Calculations on La₃TiAl₂O₉ (P4/mmm, no. 123) with vdW-DF-C09 yield a net moment of 0.04 μB/atom.
Calculations on TiAu₂ (I4/mmm, no. 139) with revPBE yield a net moment of 0.11 μB/atom.
With r2SCAN, we obtain for Sr₂ZrVS₆ (P3̄m1, no. 164) a net moment of 0.10 μB/atom.
With PBEsol, we obtain for LaMnGa₂ (P4/mmm, no. 123) a net moment of 0.78 μB/atom.
As measured, MnCr2O4 (Fd-3m) has a saturation moment per atom of 0.171 μB (spinel, net moment below Curie temperature, conical spiral structure). With HSE06, we obtain for manganese chromite (MnCr₂O₄) (Fd3̄m, no. 227) a net moment of 0.14 μB/atom.
As measured, unstrained FeCoPtNi (alloy, Fm-3m) has a saturation moment per atom of 1.452 μB (50 K, isothermal magnetization). With PBE, we obtain for FeCoPtNi (Pmmm, no. 47) (+1% uniaxial strain parallel to [010]) a net moment of 1.38 μB/atom.
As measured, PtFe (L1_0, P4/mmm) has a saturation moment per atom of 1.7 μB (approximate value, magnetometry). Calculations on PtFe (I4₁/amd, no. 141) with LDA yield a net moment of 1.60 μB/atom.
With PBE, we obtain for FePt₂Mn (Pmmm, no. 47) (remark: not the ground state) a net moment of 1.79 μB/atom.
Calculations on Cs₂MnS₂ (Ibam, no. 72) with r2SCANh yield a net moment of 1.00 μB/atom.
With LDA (VWN), we obtain for Co₃NiCu₃Hg (P6̄m2, no. 187) a net moment of 0.60 μB/atom.
With PBEsol, we obtain for MnFeCoPd (P4mm, no. 99) a net moment of 1.67 μB/atom.
Calculations on Mn₃Cd₃O₈ (C2/m, no. 12) (+1.5% uniaxial strain parallel to [010]) with LDA yield a net moment of 0.78 μB/atom.
Calculations on Mn₂Fe₂PtNi₅ (P4mm, no. 99) (-0.5% uniaxial strain parallel to [001]) with RPBE yield a net moment of 1.62 μB/atom.
Calculations on ilmenite-type MnSnO3 (R-3) (at 3 GPa) with PBEsol+U yield a net moment of 0.00 μB/atom.
As measured, unstrained Ba2CoWO6 (Fm-3m) has a saturation moment per atom of 0.21 μB (in a saturating field, 1.6 K, pulsed-field magnetization). With PBEsol, we obtain for double perovskite Ba₂CoWO₆ ((001) biaxial strain, ε = -0.75%) a net moment of 0.30 μB/atom.
With PW91, we obtain for CdCo₃O₄ (Pm3̄m, no. 221) (remark: not the ground state) a net moment of 1.09 μB/atom.
Calculations on Mn₃Ag₂Cu₅ (P4/mmm, no. 123) with LDA yield a net moment of 1.07 μB/atom.
Calculations on HfWTi₂O₈ (Cmmm, no. 65) with rSCAN (remark: doubtful: the run may have ended in a false, metastable or unconverged electronic or spin state) yield a net moment of 0.06 μB/atom.
Experiment gives unstrained FeNi (alloy, Fm-3m) a saturation moment per atom of 1.64 μB (magnetic induction). Calculations on tetrataenite (FeNi) (-3% uniaxial strain parallel to [110]) with r2SCAN yield a net moment of 1.75 μB/atom.
Calculations on Ba₃Ti₃O₈ (C2/m, no. 12) (+2% uniaxial strain parallel to [100]) with PBE yield a net moment of 0.14 μB/atom.
With WC, we obtain for a 2D slab of cobalt(II) bromide (CoBr₂) (+2.4% uniaxial strain along the shortest lattice vector) a net moment of 0.98 μB/atom.
With PBEsol, we obtain for Ca₄FeTaO₈ (Cmmm, no. 65) (at the lattice parameters of Sr₄FeTaO₈) a net moment of 0.18 μB/atom.
Calculations on VSn₂S₃Se₃ (P3m1, no. 156) (-2.4% uniaxial strain parallel to [11̄00]) with LDA yield a net moment of 0.11 μB/atom.
In the lab, unstrained MgFe2O4 (spinel, Fd-3m) shows a saturation moment per atom of 0.157 μB (extrapolated to 0 K). With WC, we obtain for MgFe2O4 (I41/amd) (-1.6% uniaxial strain along [100]) a net moment of 0.00 μB/atom.
With PBE, we obtain for YTiFe₁₁C (Imm2, no. 44) a net moment of 1.53 μB/atom.
With PBE, we obtain for ScIrCo (Pnma) a net moment of 0.52 μB/atom.
Calculations on cubic perovskite thallium manganese fluoride (+2.25% strain along [001], no Poisson relaxation) with r2SCAN yield a net moment of 0.00 μB/atom.
With PBE, we obtain for MgV₂O₄ (Imma, no. 74) (strained +4.5% in shear between [100] and [001]) a net moment of 0.57 μB/atom.
With PBEsol, we obtain for CoAg (Pm-3m) a net moment of 0.84 μB/atom.
Calculations on lithium nickel oxide (LiNiO₂) (C2/m, no. 12) ((100) biaxial strain, ε = +4.5%) with WC yield a net moment of 0.25 μB/atom.
Calculations on Cs₃MgCo₂F₉ (P6₃/mmc, no. 194) with PBE+U yield a net moment of 0.40 μB/atom.
With LDA, we obtain for FeAl₂F₉ (P3̄m1, no. 164) a net moment of 0.42 μB/atom.